At the DFT-HSE06 level, MgCuAs [#62] shows a calculated min. direct gap of 0.65 eV.

At the r2SCANh level, PbF2 [#189] shows a calculated min. direct gap of 4.36 eV, a mass density of 8.79 g/cc and a decomposition energy (negative if stable) of 20 meV per atom. When PbF2 (CaF2 type, Fm-3m) is measured, the band gap is 5.0 eV (approximate). When PbF2 (phase not stated) is measured, the density is 8.24 g/cm³ (293 K, one of two values).

According to r2SCAN+U, NiFeO(AsO4) [#15] has a calculated min. direct gap of 2.12 eV.

According to DFT-HSE06, Ca2ThS3 [#194] has a calculated min. direct gap of 0.46 eV.

At the DFT-HSE06 level, Na2ScInBr6 [C2/m] shows a calculated min. direct gap of 2.48 eV.

At the DFT-r2SCAN level, Al2O2BrCl [#25] shows a calculated min. direct gap of 5.22 eV.

According to DFT-r2SCAN, La4O4TeSe2 [Amm2] has a calculated min. direct gap of 1.52 eV.

At the HSEsol level, CsMgSb [P63/mmc] shows a calculated min. direct gap of 1.43 eV, a mass density of 3.90 g/cc and a decomposition energy (negative if stable) of 138 meV per atom.

At the DFT-HSE06 level, tetragonal CaTiO3 perovskite shows a calculated min. direct gap of 3.86 eV, a mass density of 4.06 g/cc and a decomposition energy (negative if stable) of 16 meV per atom. Measurements on CaTiO3 (orthorhombic perovskite, Pnma) find a smallest direct gap of 3.5 eV (Gamma-Gamma, approximate). Measurements on CaTiO3 (orthorhombic phase II, Pnma) find a density of 4.1 g/cm³ (298 K).

At the DFT-HSE06 level, Li5AuAs2 [#194] shows a calculated min. direct gap of 1.13 eV.

According to DFT-HSE06, HgPt2I6 [Pc] has a calculated min. direct gap of 2.16 eV.

At the r2SCAN+rVV10 level, KCoBr3 [#194] shows a calculated min. direct gap of 1.56 eV.

At the vdW-DF3-opt2 level, Hg2PdI6 [#2] shows a calculated min. direct gap of 0.97 eV.

At the DFT-PBE level, CuBS2 [Pna21] shows a calculated min. direct gap of 2.35 eV. When CuBS2 (I-42d) is measured, the optical gap is 3.61 eV (at an unstated temperature, by diffuse reflectance, on a powder).

According to DFT-HSE06, BaSrAuCl2F3 [#67] has a calculated min. direct gap of 3.37 eV.

According to DFT-HSE06, Rb2CaMnF6 [Fm-3m] has a calculated min. direct gap of 5.38 eV.